Simulation summary

InGe in F-43m, #216; vdW-DF2; density of states N(E) averaged over approximately E_F ± 0.2 eV 0.850 states/eV per atom; Fermi velocity averaged over the Fermi surface 5.502 10⁵ m/s; shear modulus (VRH average) 1.78 GPa; elastic stiffness c44 3.95 GPa
Au2AgSn in R3m, #160; BEEF-vdW; density of states N(E) averaged over approximately E_F ± 0.2 eV 0.324 states/eV per atom
ErCu2As2 in P-3m1, #164; r²SCAN; density of states N(E) averaged over approximately E_F ± 0.2 eV 0.493 states/eV per atom; DOS spin polarization near E_F -5.63 %; maximum local spin moment 2.854 μB
RuPt2Ni2Ga5 in P4mm, #99, pressurized to 2 GPa; r²SCAN; density of states N(E) averaged over approximately E_F ± 0.2 eV 0.378 states/eV per atom
AlB2-type BaGa2; HSE06; density of states N(E) averaged over approximately E_F ± 0.2 eV 0.457 states/eV per atom; Fermi velocity averaged over the Fermi surface 4.160 10⁵ m/s
B2 NiGa; PBEsol; density of states N(E) averaged over approximately E_F ± 0.2 eV 0.433 states/eV per atom; Fermi velocity averaged over the Fermi surface 6.892 10⁵ m/s
Cu3Au-type Ni3Sn; PBEsol (remark: doubtful: the average over energy may be far from the value at the Fermi level itself, and can even change the other way); density of states N(E) averaged over approximately E_F ± 0.2 eV 0.700 states/eV per atom
Co5NiCu in I4mm; r²SCAN; density of states N(E) averaged over approximately E_F ± 0.2 eV 0.736 states/eV per atom; DOS spin polarization near E_F -65.94 %; maximum local spin moment 1.974 μB
Nb5CrMn4 in P4/mmm, #123; vdW-DF2; density of states N(E) averaged over approximately E_F ± 0.2 eV 0.612 states/eV per atom; maximum local spin moment 0.004 μB
RuPt in P4/mmm, #123, shear strain of +1.12% between the [001] and [100] directions; GW (G0W0@PBE); density of states N(E) averaged over approximately E_F ± 0.2 eV 1.367 states/eV per atom; Fermi velocity averaged over the Fermi surface 4.691 10⁵ m/s
ScPt2Cd in P4/mmm, #123; LDA; density of states N(E) averaged over approximately E_F ± 0.2 eV 0.277 states/eV per atom; Fermi velocity averaged over the Fermi surface 7.444 10⁵ m/s
Sc2Al in P63/mmc, +1% biaxial strain in the (10-10) plane, other dimensions held; PBEsol; density of states N(E) averaged over approximately E_F ± 0.2 eV 1.326 states/eV per atom; strain-induced change in total energy 2.097 meV/atom; average in-plane stress (tensile positive) 1.661 GPa
NiFe in R-3m, #166; LDA; density of states N(E) averaged over approximately E_F ± 0.2 eV 1.058 states/eV per atom; Fermi velocity averaged over the Fermi surface 3.141 10⁵ m/s; DOS spin polarization near E_F -38.60 %; maximum local spin moment 2.333 μB; vs expt.: NiFe (alloy, Fm-3m): ordered moment = 2.6 μB (for Fe, neutron diffuse scattering)
Rh2Ag3 in R-3m, #166, pressurized to 4 GPa; BEEF-vdW; density of states N(E) averaged over approximately E_F ± 0.2 eV 1.016 states/eV per atom
Nb2WMo in P4/mmm; PBEsol; density of states N(E) averaged over approximately E_F ± 0.2 eV 0.590 states/eV per atom; Fermi velocity averaged over the Fermi surface 7.491 10⁵ m/s; shear modulus (VRH average) 87.09 GPa; isotropic Young's modulus in the Voigt–Reuss–Hill (VRH) scheme 233.4 GPa; elastic stiffness c11 411.1 GPa; elastic stiffness c12 159.8 GPa
La3AuN3 in P4/mmm, #123, +2.25% strain along the [100] axis, no transverse cell relaxation; r²SCAN+SOC; density of states N(E) averaged over approximately E_F ± 0.2 eV 0.259 states/eV per atom; strain-induced change in total energy 5.607 meV/atom; σ (uniaxial, tension positive) 4.242 GPa
A15 Ta3Au, +2.4% strain along the [110] axis, no transverse cell relaxation; LDA; density of states N(E) averaged over approximately E_F ± 0.2 eV 1.492 states/eV per atom
RbHf2Cl6 in P-31m; LDA; density of states N(E) averaged over approximately E_F ± 0.2 eV 0.819 states/eV per atom
Ti2W2Co2NiPt in Cmmm, #65, -1% biaxial strain parallel to (001); PBEsol; density of states N(E) averaged over approximately E_F ± 0.2 eV 0.940 states/eV per atom; strain-induced change in total energy 2.479 meV/atom; average in-plane stress (tensile positive) -2.931 GPa
L12 TiPt3, -1% uniaxial deformation along [001]; PBEsol; density of states N(E) averaged over approximately E_F ± 0.2 eV 0.452 states/eV per atom; Fermi velocity averaged over the Fermi surface 2.477 10⁵ m/s; strain-induced change in total energy 1.018 meV/atom; σ (uniaxial, tension positive) -2.340 GPa
Ti3Cu2Al in P4/mmm, #123; r²SCAN; density of states N(E) averaged over approximately E_F ± 0.2 eV 0.991 states/eV per atom
WMn2Ge in P4/mmm, +0.75% biaxial strain in the (001) plane; SCAN; density of states N(E) averaged over approximately E_F ± 0.2 eV 0.278 states/eV per atom; Fermi velocity averaged over the Fermi surface 4.417 10⁵ m/s; strain-induced change in total energy 2.142 meV/atom; average in-plane stress (tensile positive) 3.778 GPa
Ca3Cd2AsP3 in Cm; LDA; density of states N(E) averaged over approximately E_F ± 0.2 eV 0.113 states/eV per atom
Ge2SiC in R3m; WC; density of states N(E) averaged over approximately E_F ± 0.2 eV 0.195 states/eV per atom